With B3LYP, we obtain for Si substituting for P in zinc-blende BP [F-43m] (1 in 27) (remark: doubtful) a M_tot per cell of 0.248 Bohr magnetons and a max. atomic spin moment ms of 0.018 Bohr magnetons. Calculations on PbTi₃ [P6₃/mmc, hexagonal] with DFT (LDA) yield a ΔEf of -0.15 eV/atom. Calculations on HfZrSi₂O₈ [C2/m, monoclinic] with DFT-r2SCAN yield a calculated max. energy gap near EF of 3.207 eV and a calculated gap between the highest occupied and lowest unoccupied levels of 3.207 eV. Calculations on a (100)-oriented surface of BiCuSeO [P4/nmm, tetragonal] (3.9 Å thin film) with TPSS yield an EA of 3.30 eV. Calculations on Ni₂GaSb [Pmn2₁, orthorhombic] with DFT-PBEsol yield a mean atomic volume of 14.7 Å^3/atom. Calculations on a (100)-oriented surface of TiSnAs₂Te₂ [Imm2, orthorhombic] (7.3 Å thin film) with DFT-PBE yield a surface energy σ of 0.18 J/m^2. Calculations on a (101̄0)-oriented surface of TiPdGe [P6̄2m, hexagonal] (13.2 Å thin film) with DFT-r2SCAN yield a surface energy σ of 1.71 J/m^2. With DFT-r2SCAN, we obtain for a (100)-oriented surface of SrScSi₄ [I4̄m2, tetragonal] (8.4 Å thin film) a mean nearest-neighbour (NN) spacing of 2.522 angstrom, a distance between the top and bottom atomic planes of the slab of 6.780 angstrom and a minimum distance between any two atoms of 2.233 angstrom. With DFT-PBE, we obtain for Au₃Y₃SeS₅ [R3, rhombohedral] a calculated electronic band gap of 0.00 eV. Calculations on PbGeCSi [R3m, rhombohedral] with PET-OMat-S (machine-learned potential) yield a C44 of 24.36 GPa. Calculations on Hf3TiN2 [Amm2] with PET-OMat-S (machine-learned potential) yield a bulk modulus of 190 GPa. With GFN1-xTB (tight binding), we obtain for GaAl₅P₅As [Cm, monoclinic] a Hill shear modulus of 36.67 GPa and a Hill-averaged Young's modulus of 93.37 GPa. Calculations on HgCdTe2 [I-42d] with DFT-HSE06 yield a calculated electronic band gap of 0.79 eV. Calculations on a neutral Si vacancy (V(Si)) (site 1 of 11) in GeSi₁₁ [Cm, monoclinic] (36-atom cell, Ge-rich growth conditions) with DFT-PBEsol (remark: doubtful) yield a formation energy E_f of 3.19 eV. With HSE06@PBE, we obtain for the (11-20) surface of Mg2PCl [P3m1] (5.9 Å film) a calculated electronic band gap of 1.89 eV. With DFT (LDA), we obtain for a (11-20) film of MgAl2 (about 7 Å thick ({110} on the underlying cubic axes), with Sn for the outermost Al) a work function Φ of 3.88 eV. With DFT-r2SCAN, we obtain for GaAl₄P₅ [Cm, monoclinic] a mean atomic volume of 20.4 Å^3/atom. Calculations on a (010)-oriented surface of In₄AlP₃As₂ [Cm, monoclinic] (6.2 Å thin film) with HSE06@PBE yield a calculated minimum direct band gap of 1.288 eV. Calculations on BaSrZrTiO₆ [F4̄3m, cubic] with rigid-ion Morse (force field) yield a bulk modulus of 171 GPa. With DFT-PBEsol, we obtain for a (001)-cut slab of CsCl (approximately 14 Å thick, with Rb on the outermost Cs sites) an EA of 1.41 eV. With DFT (LDA), we obtain for a (0001)-oriented surface of W₃Mn [R3̄m, rhombohedral] (4.5 Å thin film) a mean nearest-neighbour (NN) spacing of 2.413 angstrom, a distance between the top and bottom atomic planes of the slab of 3.102 angstrom and a minimum distance between any two atoms of 2.265 angstrom. Calculations on rock-salt YP [Fm-3m] with DFT (LDA) yield a mean atomic volume of 21.4 Å^3/atom. As measured, YP (Fm-3m) has a volume of 22.57 Å³/atom (diffraction). With LAK, we obtain for Si7Ge [Cm] a calculated max. energy gap near EF of 0.958 eV and a calculated gap between the highest occupied and lowest unoccupied levels of 0.958 eV. With HSE06@PBE, we obtain for the (110) surface of thortveitite-type Mg2As2O7 [C2/m] (15.5 Å film) (remark: doubtful: differences from other cells or methods may come from unequal k-meshes, smearings or other settings) a calculated electronic band gap of 5.02 eV. With SevenNet-l3i5 (machine-learned potential), we obtain for the (001) surface of Ruddlesden-Popper Ba2PbO4 [I4/mmm] (6.6 Å film) a surface energy σ of 0.50 J/m^2. Calculations on a neutral Cu interstitial in CdZnTe2 [P1] (32-atom cell, from the pure elements) with DFT-r2SCAN (remark: doubtful) yield a formation energy E_f of 2.29 eV. With MS2, we obtain for a (100)-oriented surface of RuB2-type OsB₂ (4.3 Å thin film) a calculated electronic band gap of 0.00 eV. Experimentally, bulk OsB2 (orthorhombic, Pmmn) has a band gap of 0 eV (metallic, no gap). Calculations on the (110) surface of orthorhombic tridymite (SiO2) [C2221] (4.4 Å film) with DFT (LDA) yield an ionisation energy of 8.35 eV. When SiO2 (amorphous) is measured, the ionisation energy is 9.4 eV. Calculations on a (110)-oriented surface of β-Sn (6.3 Å thin film) with DFT-PBE (remark: doubtful) yield a DOS near EF (about ±0.2 eV) of 1.022 states/eV per atom. With DFT-PBEsol, we obtain for Al on the In site (Al(In)) (next to 10 Au and 2 Ni) in Ni₅Au₇AgIn₃ [Amm2, orthorhombic] (on 1 of 6 sublattice sites) a substitution energy E_sub of -0.67 eV. With DFT-r2SCAN, we obtain for a neutral In vacancy (V(In)) in In₂GaTe₃ [P3̄m1, trigonal] (24-atom host supercell) (remark: doubtful) a DOS near EF (about ±0.4 eV) of 0.358 states/eV per atom. With DFT-PBEsol, we obtain for a neutral Sn antisite on the Si site (Sn(Si)) (site 1 of 5) in SnSi₅C₄Ge₂ [P1, triclinic] (24-atom host supercell) a mean radial shift ⟨Δr⟩ of the defect's first neighbours (negative if inward) of 0.207 angstrom and a maximum change in position of a host atom of 0.287 angstrom.